Simulation summary

Crystal & Symmetry & Case & measured & Theory & Remark & Highest zone-center phonon frequency [cm-1] \\
\hline
Sr2BaIn & P4mm & - & - & SevenNet-0 (machine-learned potential) & without LO-TO splitting & 89 \\
Pb2AlTaO6 & Fm-3m & - & - & DFT (PBEsol) & without LO-TO splitting & 826 \\
HfTaNbC2 & Imm2 & +2% biaxial strain in the (001) plane & - & DFT (r2SCAN) & without LO-TO splitting & 631 \\
As4Se3 & R-3m & under an applied pressure of 1.5 GPa & - & r2SCAN+D3(BJ) & without LO-TO splitting & 282 \\
T′-La2CuO4 & I4/mmm & +2% biaxial strain in the (110) plane & unstrained La2CuO4 (Cmce): highest zone-centre phonon 684 cm⁻¹ (10 K, infrared reflectance with Kramers-Kronig analysis) & hybrid DFT (HSE06) & without LO-TO splitting & 490 \\
Rb2BaThSe4 & P2/m & - & - & DFT (r2SCAN) & without LO-TO splitting & 166 \\
Cu2ZnSnS2Te2 & Fmm2 & under an applied pressure of 4 GPa & - & PET-OMat-S (machine-learned potential) & without LO-TO splitting & 294 \\
NbZrCu2 & P4mm & - & - & DFT (PBEsol) & without LO-TO splitting & 236 \\
Na3Ag3Sb2 & R-3m & - & - & DFT (PBEsol) & without LO-TO splitting & 224 \\
LaAu2ZnGe2 & P-3m1 & - & - & DFT (PBEsol) & without LO-TO splitting & 188 \\
B2NP & R3m & (0001) in-plane biaxial strain of +0.75% & - & DFT (r2SCAN) & without LO-TO splitting & 1093 \\
Ca2AuCu & P4/mmm & - & - & optPBE-vdW & without LO-TO splitting & 195 \\
Sc4SnC2Se & P-6m2 & - & - & DFT (PBEsol) & without LO-TO splitting & 559 \\
ScAlO3 & P21/m & +3% biaxial strain in the (100) plane & - & DFT (PBEsol) & without LO-TO splitting & 770 \\
Cu2GeCl6 & R-3 & using the Cu2SnCl6 cell parameters & - & HSE06+D3 & without LO-TO splitting & 300 \\
CaPb2SnTe4 & P2/m & uniaxial [001] strain of +2.4% & - & DFT (PBEsol) & without LO-TO splitting & 170 \\